Computed values

Formula, Space group, Case, Functional, Volume [Å³ per atom], experiment
orthorhombic Ti₃Ga₅, Pmmm, -, MACE-MPA-0 (machine-learned potential), 15.8, -
rhombohedral CaNbP₂, R3̄m, -, PBEsol, 18.7, -
orthorhombic Bi₂S₂Se, Immm, -, PET-OMAD-S (machine-learned potential), 29.3, -
B4 MgSe, -, -2.4% (101̄0) biaxial strain, PET-MAD-S 1.6 (machine-learned potential), 25.8, -
orthorhombic Fe₃Ga, Immm, uniaxially strained by +2% along [010], LDA, 11.0, unstrained Fe3Ga (Pm-3m): volume 12.67 Å³/atom (diffraction)
trigonal In₅AlN₃P₃, P3m1, -, LDA, 18.9, -
tetragonal BeHg₄Te₅, I4̄, -, PET-OMAD-S+D3(BJ) (machine-learned potential), 30.3, -
NaTaAs2, I-42d, -, PBEsol, 28.9, -
MgHg2Zn3S6, P3m1, -, LDA, 21.1, -
orthorhombic Sc₄As₃S, Cmmm, +1% (001) biaxial strain, HSE06, 20.0, -
monoclinic Ti₂MoC, C2/m, -, HSE06, 13.0, -
rhombohedral LaCu₂Ga, R3̄m, -, HSE06, 19.8, -
Ti3Se2Te4, P-3m1, -, rVV10, 26.0, -
NbRuRhAl, P4mm, -, r2SCAN, 14.5, -
cubic Sc₃FeO, Pm3̄m, -, PBEsol, 15.7, -
cubic LiRhIn₂, Fm3̄m, -, PBEsol, 16.6, -
CuAl3, Pm-3m, -, r2SCAN+rVV10, 14.6, -
cubic PtSi₂, Fm3̄m, -, LDA, 15.6, -
cubic CsRbTe, F4̄3m, -, r2SCAN, 56.5, -
orthorhombic CsKPdI₄, Pmmm, -, HISS, 47.5, -
Mg2YN, R-3m, -, SCAN+rVV10, 18.8, -
Cs2SrCaI6, Fm-3m, -, r2SCAN, 50.1, -
rhombohedral YInO₃, R3c, -, HSEsol, 13.2, YInO3 (P63cm): volume 13.86 Å³/atom (diffraction)
orthorhombic Pb₃SeTe₂, Immm, +1% (001) biaxial strain, GFN1-xTB (tight binding), 29.0, -